DFT results

According to r2SCAN meta-GGA, LuRhPo [F-43m] has a volume of 23.5 Å³ per atom.

At the r2SCAN+U level, Na₄CuPoO₆ [C2/c] shows a mean Bader basin volume (Na) of 8.0 Å³, a mean Bader basin volume (Cu) of 11.1 Å³, a mean Bader basin volume (Po) of 12.1 Å³ and a mean Bader basin volume (O) of 15.5 Å³.

According to r2SCAN meta-GGA, CaCoRhGe₂ [I-4m2] has a resistivity times mean free path along worst axis of 23.8 ×10⁻¹⁶ Ω m².

At the r2SCAN+U+rVV10 level, Rb₃NaMn₂Cl₈ [P-3m1] shows an energy above hull of 64 meV/atom and a density of 2.69 g/cm³.

According to r2SCAN+rVV10, Sn₂GeBr₆ [P-3m1] has a calculated band gap of 1.92 eV.

At the r2SCAN meta-GGA level, Y2Ge2O7 [P-1] shows an electron mass (at 15° from a) of 0.46 m_e, an electron mass (at 9° from the normal to the ab plane) of 0.50 m_e and an electron mass (at 13° from the normal to the ac plane) of 0.54 m_e.

According to r2SCAN+rVV10, Ba₂Pt₄Bi₃Sb [P-4m2] has a formation energy of -0.71 eV per atom.

According to r2SCAN meta-GGA, ErAl₃ [R-3m] has a width of hyperbolic range of 0.00 eV and a mean interband ε2 from 800 to 2500 nm of 42.

According to r2SCAN meta-GGA, BaCu₃S₃ [Pm-3n] has a states at the Fermi level of 0.29 per eV per atom.

In the lab, MoS2 (R3m) shows a bulk modulus of 49 GPa (3-layer polytype, powder, 300 K, synchrotron X-ray diffraction). According to r2SCAN+rVV10, rhombohedral MoS₂ has a bulk modulus of 58 GPa.

According to r2SCAN+U, Na5NpO4 [C2/m] has a calculated band gap of 0.72 eV.

At the r2SCAN meta-GGA level, antimony-121 Mössbauer spectra of AuSbAs [P2₁3] shows an isomer shift against InSb (Sb) of -2.29 mm/s, a quadrupole coupling (Sb) of 0.70 mm/s, a field gradient Vzz (Sb) of -1.59 ×10²¹ V/m² and a field gradient's asymmetry (Sb) of 0.00.